DFT results

* Sc2InN3 (space group P-3m1), +1.2% biaxial strain in the (0001) plane: PBE volume 12.2 Å³ per atom
* Cu2Al3 (space group P-3m1), +1.6% biaxial strain in the (0001) plane: PBE (remark: without LO-TO splitting) highest phonon wavenumber at q = 0 (without LO–TO splitting) 342 cm⁻¹
* WMoSe4, free-standing 2D crystal, in-plane uniaxial ε = +1.5%, ⊥ shortest lattice translation, other dimensions kept constant: GFN1-xTB (tight binding) (remark: without LO-TO splitting) highest phonon wavenumber at q = 0 (without LO–TO splitting) 305 cm⁻¹
* MoS2, free-standing 2D crystal: Stillinger-Weber (force field) (remark: without LO-TO splitting) highest phonon wavenumber at q = 0 (without LO–TO splitting) 506 cm⁻¹
* rhombohedral LaAlO3 (space group R-3c), at a pressure of 12 GPa: PBE+D3 theoretical bandgap energy 3.74 eV; vs experimental value: LaAlO3 (R-3c) at ambient pressure: band gap 5.6 eV (single crystal, optical measurement)
* MgTi2P2Cl2 (space group Cm): PBE DOS near E_F (about ±0.2 eV) 0.815 states/eV per atom
* Pt3PdGeSi3 (space group Pm), -0.5% isotropic strain within the (010) plane: PET-MAD-S 1.6 (machine-learned potential) elastic strain energy 0.452 meV atom⁻¹, average in-plane normal stress (+ tensile, − compressive) -0.880 GPa
* CdHgMg3Se5 (space group Imm2): PBE formation enthalpy -0.91 eV atom⁻¹